DFT results

Crystal & Symmetry & System & observed & Method & Remark & Result \\
\hline
COS (carbonyl sulphide) & R3m & at 1 GPa & - & HSEsol & - & calculated energy gap 5.88 eV \\
magnesium tantalum nitride Mg₂TaN₃ & C2/c & +1.5% uniaxial strain along [010] & - & MACE-MPA-0 (machine-learned potential) & - & cell volume per atom 12.5 Å³/atom \\
TiAl3-type VPt₃ & - & -3% uniaxial strain along [001] & unstrained VPt3 (I4/mmm): saturation moment per atom = 0.025 μB (4.2 K, high-field magnetization to 150 kOe) & r2SCAN & - & net magnetization 0.25 μB per atom \\
Sr4Li3AgTe4F4 & I-42m & - & - & HSE06 & - & calculated smallest valence-to-conduction band gap at the same k-point 3.331 eV \\
zinc mercury vanadium oxide ZnHgV₂O₇ & C2 & C2 order with 100% unlike pairs & - & r2SCAN & - & cell volume per atom 13.3 Å³/atom \\
intermetallic Hf₄MnFe₃ & P4/mmm & at 4 GPa & - & optPBE-vdW & - & cell volume per atom 15.2 Å³/atom \\
intermetallic Ag₅Ga₃ & C2/m & - & - & r2SCAN & - & density of states within about 0.2 eV of the Fermi energy 0.248 states/eV per atom \\
rhombohedral perovskite potassium metaniobate & - & -1.5% biaxial strain in the (11-20) plane & - & r2SCAN & - & calculated smallest valence-to-conduction band gap at the same k-point 3.296 eV \\
intermetallic CeNi & Cmcm & +1% uniaxial strain along [010], other dimensions held & - & HISS & - & density of states within about 0.2 eV of the Fermi energy 0.598 states/eV per atom; avg. Fermi velocity vF 3.239 10⁵ m/s \\
orthorhombic SrCuO₂ & - & - & - & LDA & - & density of states within about 0.2 eV of the Fermi energy 0.170 states/eV per atom \\
intermetallic Fe₃Co₃Pd₄ & P3m1 & - & - & HSE06 & - & cell volume per atom 13.7 Å³/atom \\
intermetallic Mg₂Cu & Fm3̄m & - & - & CHGNet 0.3.0 (machine-learned potential) & - & B0 41 GPa \\
cesium rubidium silver arsenide CsRb₂Ag₃As₂ & R3̄m & -3% biaxial strain in the (0001) plane & - & r2SCAN & - & harmonic mean of the directional hole effective masses 0.544 m0; strain-induced change in total energy 7.023 meV atom⁻¹; average of the two in-plane principal stresses (tension taken as positive) -1.262 GPa \\
barium strontium oxide BaSr₃O₈ & Fmmm & - & - & vdW-DF & - & cell volume per atom 16.9 Å³/atom \\
intermetallic MgTi₃Fe₈ & R3m & - & - & MACE-MPA-0 (machine-learned potential) & - & softest optical mode frequency at q = 0 (negative if unstable) 116.0 1/cm \\
intermetallic TiMnCo₄ & F4̄3m & +3% biaxial strain in the (001) plane & - & AM05 & - & net magnetization 1.32 μB per atom \\
spinel nickel orthogermanate & - & - & - & HSE06 & - & strong-absorption edge at α = 10 × 10⁴ cm⁻¹ 5.237 eV; optical reflectivity at a wavelength of 589 nm 10.06 %; 589 nm refractive index 1.929; extinction coefficient k at 589 nm 0.000; 193 nm refractive index 2.140; extinction coefficient k at 193 nm 0.490 \\
HfSn2S6 & C2/m & - & - & MACE-MPA-0+D3(BJ) (machine-learned potential) & - & B0 46 GPa \\
SnGeSi₄N₈ & Pm & - & - & MACE-MPA-0 (machine-learned potential) & - & formation energy per atom -0.69 eV per atom \\
LaH2Br & R-3m & on the lattice of LaH2I & - & r2SCAN+D3(BJ) & - & electron band mass 2.69 m0 \\
CuGePS & R3m & - & - & PET-OMAD-S (machine-learned potential) & without LO-TO splitting & maximum zone-center phonon frequency (no LO-TO splitting) 397 1/cm \\
titanium tungsten nickel silicide TiWNi₂Si₂ & P2₁/m & - & - & LAK & doubtful: it includes the strain energy of another functional's geometry & formation energy per atom -0.52 eV per atom \\
fluorite titanium(IV) oxide & Fm3̄m & - & TiO2 (rutile, P42/mnm): shear modulus = 113.1 GPa, Young's modulus = 283 GPa (ceramic) & vdW-DF2 & - & GH 76.47 GPa; polycrystalline Young's modulus (Hill) 206.3 GPa; C11 550.8 GPa; C12 65.15 GPa; C44 25.89 GPa \\
GeI3 & R-3 & +1.5% biaxial strain in the (10-10) plane & - & PET-OMAD-S+D3(BJ) (machine-learned potential) & - & strain-induced change in total energy 1.330 meV atom⁻¹; average of the two in-plane principal stresses (tension taken as positive) 0.359 GPa \\
francium potassium sodium antimonide FrKNaSb & P3̄m1 & on the lattice of FrRbNaSb & - & r2SCAN & - & B0 8 GPa \\
intermetallic CoGaAl₂ & Cmcm & - & - & PBEsol+DMFT & - & maximum PM-phase persistent d-shell moment 0.156 μ_B; maximum short-time (τ = 0) d-shell moment 1.325 μ_B; mass enhancement factor 1.266 \\
ruthenium titanium tantalum oxide RuTiTaO₆ & P4₂nm & -0.5% biaxial strain in the (001) plane & - & PET-OMat-S (machine-learned potential) & - & cell volume per atom 11.2 Å³/atom \\
BaCaNH & P6₃mc & - & - & r2SCAN & - & strong-absorption edge at α = 10 × 10⁴ cm⁻¹ 2.394 eV; optical reflectivity at a wavelength of 589 nm 24.43 %; 589 nm refractive index 2.954; extinction coefficient k at 589 nm 0.042; 193 nm refractive index 1.548; extinction coefficient k at 193 nm 1.248 \\
tantalum molybdenum selenide TaMo₄Se₁₀ & P1 & - & - & rev-vdW-DF2 & - & cell volume per atom 20.6 Å³/atom \\
delafossite copper indium oxide & R3̄m & +3.38% shear strain between [0001] and [11-20] & - & r2SCAN & - & strain-induced change in total energy 0.922 meV atom⁻¹; σ_shear 0.642 GPa \\
S8O & Pca21 & - & - & DD-r2SCANH & - & calculated smallest valence-to-conduction band gap at the same k-point 3.958 eV \\
intermetallic WPd₃Cu₂ & P4/mmm & -1% biaxial strain in the (001) plane & - & HSE06 & - & density of states within about 0.2 eV of the Fermi energy 0.414 states/eV per atom \\